| formula | symmetry | system | theory | remark | result | experiment |
|---|---|---|---|---|---|---|
| ordered W₀.₅Mo₀.₅Se₁.₇₅Te₀.₂₅ | Pm, monoclinic | isolated sheet, 1L | PBE+D3(BJ) | - | E_form -0.45 eV/atom | - |
| Li₄BaP₂(110) | I4₁/amd, tetragonal | film thickness 8.2 Å | DFT (PBEsol) | - | EA 3.15 eV | - |
| white tin (elemental tin) | - | (110) surface plane, film thickness 6.2 Å | DFT (PBE) | doubtful: it includes the strain energy of another functional's geometry | specific surface energy 0.56 J/m^2 | Sn (I41/amd): mean surface energy = 0.68 J/m² (polycrystal) |
| stibnite (diantimony trisulfide) | - | isolated sheet, 1L | HSE06@PBE | - | ionization potential 5.82 eV | - |
| C49 titanium disilicide | Cmcm, orthorhombic | - | rVV10 | - | electronic density of states near the Fermi level (within about 0.2 eV) 0.266 states/eV per atom | - |
| HAlO₂ | Cmc2₁, orthorhombic | neutral oxygen vacancy (4-fold site), relative to the pure elements, supercell of 32 atoms | MACE-MPA-0 (machine-learned potential) | doubtful: it includes the strain energy of another functional's geometry | formation enthalpy 7.72 eV | - |
| NbB₂ (niobium diboride) | - | slab model of the (112̄0) surface, slab thickness of about 9 Å | DFT (PBE) | - | electronic density of states near the Fermi level (within about 0.2 eV) 0.310 states/eV per atom | - |
| SnGeSeO₃ | - | isolated sheet | DFT (PBEsol) | - | EA 4.68 eV | - |
| β-zirconium monosilicide(110) | - | film thickness 13.9 Å | DFT (PBEsol) | - | workfunction 2.80 eV | - |
| perovskite barium zirconium trisulfide(001) | Pnma, orthorhombic | film thickness 14.1 Å | DFT (PBE) | - | specific surface energy 0.48 J/m^2 | - |
| ScGaN2 | P3m1 | (11-20) surface, 10.1 Å film | HSE03 | - | computed band gap 2.69 eV | - |
| AlN | Fm-3m | - | WC | - | computed maximum gap around the Fermi energy 4.565 eV; computed E_LUMO − E_HOMO 4.565 eV | AlN (adamantine, P63mc): band gap = 6.2 eV (300 K) |
| MgSnGe₄O₆ | - | isolated sheet | hybrid DFT (HSE06) | - | computed band gap 3.45 eV | - |
| PdNi₂(101̄0) | P3̄m1, trigonal | film thickness 9.1 Å | MEAM (force field) | - | specific surface energy 1.58 J/m^2 | - |
| Nb₄WCN₄ | P3m1, trigonal | fluorine dopant on a carbon site, 1-in-4 replacement | DFT (PBEsol) | - | substitutional energy -0.70 eV | - |
| Hf₂TiC₃(101̄0) | P3̄m1, trigonal | film thickness 8.3 Å | DFT (PBEsol) | - | ⟨dNN⟩ 2.123 Å; film thickness measured between the outermost atomic centers 7.065 Å; closest atom–atom distance 2.024 Å | - |
| rock-salt NaF | Fm-3m | - | PET-MAD-S 1.6 (machine-learned potential) | - | VRH shear modulus G 34.13 GPa; VRH Young's modulus 84.46 GPa; elastic stiffness constant C11 118.9 GPa; elastic stiffness constant C12 20.85 GPa; elastic stiffness constant C44 26.69 GPa; Poisson's ratio from the Hill-averaged bulk and shear moduli 0.237 | shear modulus = 31.4 GPa, Young's modulus = 77 GPa (cubic, 293 K, polycrystal average from single-crystal data), C11 = 96.3 GPa (single crystal, 300 K), C12 = 24.2 GPa (cubic, single crystal, 298 K), C44 = 28 GPa (single crystal, 298 K, adiabatic), Poisson's ratio = 0.24 |
| Rh3Te4 | C2/m | - | AM05 | - | computed band gap 0.00 eV | band gap = 0 eV (Cr3S4 type, metallic, no gap) |
| ordered Sc₀.₈In₀.₂N | R3̄m, rhombohedral | - | DFT (PBEsol) | - | E_form -1.62 eV/atom | - |
| Cd3In | Immm | (010) surface, 8.3 Å film | PET-OMAD-S (machine-learned potential) | - | specific surface energy 0.36 J/m^2 | - |
| WMoC(112̄0) | P3m1, trigonal | film thickness 7.6 Å | vdW-DF | - | workfunction 3.93 eV | - |
| ScBSe₃(100) | I4̄m2, tetragonal | film thickness 3.6 Å | DFT (LDA) | - | EA 4.88 eV | - |
| Fe₃NiB₂(110) | Fmm2, orthorhombic | film thickness 5.4 Å | DFT (PBEsol) | - | ⟨dNN⟩ 2.041 Å; film thickness measured between the outermost atomic centers 4.621 Å; closest atom–atom distance 1.955 Å | - |
| CaPd₂As₂(100) | I4/mmm, tetragonal | film thickness 8.6 Å | vdW-DF | - | workfunction 4.00 eV | - |